## orthorhombic PdFeCoNi in #47
SevenNet-0 (machine-learned potential) results
atomic volume: 12.3 Å^3/atom

## rutile TiO₂
HSE results
calculated E_gap: 3.26 eV
expt.: band gap = 3.0 eV (rutile, bulk)

## orthorhombic AlB₃N₄ in #44, at p = 3 GPa
r²SCAN+D3(BJ) results
average electron effective mass: 0.63 m0

## cubic ordered InAs₀.₇₅P₀.₂₅ in #215, +2.25% [001] uniaxial strain
PBE0 results
calculated E_gap: 0.00 eV

## ZnSn2PbO4 in I4mm
SevenNet-l3i5 (machine-learned potential) results
shear modulus (VRH average): 14.58 GPa
polycrystalline Young's modulus (Hill): 38.56 GPa
Poisson's ratio (Voigt–Reuss–Hill average): 0.323
longitudinal wave speed c_L in a polycrystal: 2.949 km s⁻¹
transverse acoustic velocity v_T in polycrystalline form: 1.509 km s⁻¹
Debye temperature Θ_D from the average sound velocity: 189.9 K

## tetragonal ordered Cd₀.₂Zn₀.₈Se in #119, +1.2% equibiaxial strain in (001)
Stillinger-Weber (force field) results
atomic volume: 24.0 Å^3/atom

## tetragonal RhMn in #123
PET-OMat-S (machine-learned potential) results
remark: not the ground state
formation enthalpy: -0.08 eV per atom

## orthorhombic Ga₄As₃Bi in #25, -1.5% equibiaxial strain in (001)
PBE+D3(BJ) results
density of states N(E) averaged over approximately E_F ± 0.2 eV: 0.019 states/eV per atom

## tetragonal ordered TiPtGe₀.₅Si₀.₅ in #115, biaxially strained by +1.5% in the (001) plane, cell otherwise fixed
B3LYP results
calculated E_gap: 1.99 eV

## tetragonal ordered W₀.₇₅Mo₀.₂₅O₃ in #75, -3% equibiaxial strain in (001)
PW91+U results
calculated E_gap: 1.31 eV

## hexagonal MnRuAs in #189, at p = 4.5 GPa
GGA-PBEsol results
total magnetic moment per atom: 1.29 μ_B/atom
expt.: MnRuAs (P-62m) at ambient pressure: net moment = 1.32 μB/atom (from the saturation magnetisation)

## monoclinic ordered NiSn₀.₇₅Si₀.₂₅ in #6, +1.5% equibiaxial strain in (010)
MACE-MPA-0 (machine-learned potential) results
atomic volume: 15.8 Å^3/atom

## tetragonal CrMoN₂ in #123
MACE-MPA-0 (machine-learned potential) results
lowest ω_opt(Γ) (< 0 if imaginary): -167.2 cm^-1

## rhombohedral BiSbS₃ in #160, +1.5% [1-100] uniaxial strain
MACE-MPA-0+D3(BJ) (machine-learned potential) results
atomic volume: 24.8 Å^3/atom

## monoclinic ordered Y₃Ta₀.₅Nb₀.₅O₇ in #12, -0.75% equibiaxial strain in (010)
SevenNet-l3i5+D3(BJ) (machine-learned potential) results
atomic volume: 13.2 Å^3/atom

## monoclinic PdSeS in #14, +0.5% [001] uniaxial strain
rVV10 results
largest S–ligand distance in the first coordination shell: 2.415 angstrom
average transverse strain: -0.082 %

## Mn3FeGe4 in R3
GGA-PBE results
formation enthalpy: -0.12 eV per atom

## Mg2Zn3O5 in R-3m, at 9 GPa
GGA-PBE results
ΔV/V_0: -4.911 %

## HfZrVS6 in P3m1
GGA-PBEsol results
theoretical density: 4.933 g/cm3
mean nearest-neighbour distance: 2.536 angstrom
a-axis lattice constant: 3.942 angstrom
unit cell dimension c: 12.83 angstrom
mean first-shell distance at the S site: 2.927 angstrom

## orthorhombic MnFe₇B₄ in #35, +2.4% equibiaxial strain in (001)
GGA-PBEsol results
density of states N(E) averaged over approximately E_F ± 0.4 eV: 0.903 states/eV per atom
spin polarization P close to the Fermi level: -5.15 %
maximum local spin moment: 1.825 Bohr magnetons
strain energy E_s: 14.21 meV atom⁻¹
average in-plane stress (σ_xx + σ_yy)/2 (tensile > 0): 10.95 GPa

## NbTi3O8 in P2/m
GFN1-xTB (tight binding) results
remark: doubtful: the cells may differ in a second way, such as a distortion that only some of them made, so their differences needn't come from the stated change
density of states N(E) averaged over approximately E_F ± 0.4 eV: 0.336 states/eV per atom

## Rb6O2ClI in P4/mmm
MACE-MPA-0 (machine-learned potential) results
remark: without LO-TO splitting
highest-frequency Γ mode without LO–TO splitting: 282 cm^-1

## μ-Nb₇Ni₆, +3% equibiaxial strain in (0001)
GGA-PBE results
strain along the (0001) plane normal: -2.289 %

## Ba3ZrTi2O9 in Pmm2, at 5 GPa
GGA-PBEsol results
a-axis lattice constant: 4.019 angstrom
lattice parameter b: 11.93 angstrom
unit cell dimension c: 4.063 angstrom
theoretical density: 6.330 g/cm3
mean nearest-neighbour distance: 2.104 angstrom
shortest bond length from O to its first coordination sphere: 1.848 angstrom